Simulation summary

Q: What does GGA-PBEsol give for KYS<sub>2</sub> (R-3m) (at 3 GPa)?
A: The calculated bandgap energy is 2.11 eV.
As measured, KYS2 (R-3m) has an optical gap of 4.01 eV (at room temperature, from photoluminescence excitation spectra, on an Eu-doped single crystal).

Task: estimate the HSE06 result for SbVC<sub>2</sub> (P6<sub>3</sub>mc).
Answer: calculated bandgap energy 0.41 eV

Q: What does LDA give for CdZn<sub>3</sub>S<sub>2</sub>Te<sub>2</sub> (P-4m2)?
A: The calculated bandgap energy is 0.54 eV.

Q: What does GGA-PBE give for ZrTiO4 (P4/nbm)?
A: The calculated bandgap energy is 2.93 eV.
When ZrTiO4 (alloy, Pbcn) is measured, the band gap is 3.65 eV (diffuse reflectance at room temperature).